DFT-r2SCAN run on VMoC (P3m1) finished: atomic volume = 11.6 Å³ per atom
DFT-r2SCAN run on TaMo (P4/nmm) finished: electrical resistivity at 300 K = 6.1 μΩ·cm
DFT-PBEsol run on B2 PdMg finished: atomic volume = 15.6 Å³ per atom [lab value: volume = 15.78 Å³/atom (diffraction)]
DFT-PBEsol run on CsCl-type RhY finished: unit-cell parameter a = 3.383 angstrom, volumetric mass density = 8.223 g/cc, average nearest-neighbour interatomic distance = 2.930 angstrom [lab value: a = 3.41 Å (CsCl type, 298 K)]
DFT-PBEsol run on NaAu₂ (#227) finished: bulk modulus = 88 GPa
vdW-DF run on B2 ZnAu finished: atomic volume = 17.2 Å³ per atom [lab value: volume = 16.23 Å³/atom (diffraction)]
DFT-PBEsol run on GaIn₂As₃ (#119) finished: bulk modulus = 59 GPa
DFT-r2SCAN run on TaNbC (P3m1) finished: bulk modulus = 252 GPa
DFT-PBEsol run on wurtzite boron nitride, under 6 GPa pressure finished: lowest ω_opt(Γ) (< 0 if imaginary) = 469.1 1/cm, average lattice thermal conductivity at room temperature = 785.3 W/(m·K), κL (⊥ c, 300 K) = 802.2 W/(m·K), lattice contribution to the c-axis thermal conductivity at room temperature = 751.6 W/(m·K), κl,avg (300 K, no isotope scattering) = 1445 W/(m·K) [lab value: BN (P63/mmc) at ambient pressure: thermal conductivity = 420 W/(m K) (in the basal plane, 295 K, time-domain thermoreflectance); BN (cubic, F-43m) at ambient pressure: thermal conductivity = 6 W/(cm K) (polycrystal); BN (hexagonal, P63/mmc) at ambient pressure: thermal conductivity = 3 W/(m K) (along c, approximate value)]
DFT-PBEsol run on rock-salt BaS (Fm-3m), at 6 GPa finished: atomic volume = 28.8 Å³ per atom [lab value: BaS (Fm-3m) at ambient pressure: volume = 32.58 Å³/atom (diffraction)]
DFT-PBE run on hexagonal tantalum diboride finished: DOS within ~0.2 eV of EF = 0.344 states/eV per atom, mean Fermi velocity ⟨vF⟩ = 8.547 10⁵ m/s
WC run on TaPt2Ga (Fm-3m) finished: DOS within ~0.2 eV of EF = 0.630 states/eV per atom, mean Fermi velocity ⟨vF⟩ = 5.222 10⁵ m/s
PET-OMat-S (machine-learned potential) run on InAl3As4 (P-43m) finished: atomic volume = 24.9 Å³ per atom
DFT (LDA) run on NiSi2 (Fm-3m), at 4 GPa (remark: without LO-TO splitting) finished: highest phonon wavenumber at q = 0 (without LO–TO splitting) = 349 1/cm
B3LYP run on half-Heusler titanium cobalt antimonide, under 8 GPa pressure finished: calculated minimum direct band gap = 3.111 eV
DFT-PBEsol run on CuNb (#141) finished: atomic volume = 14.6 Å³ per atom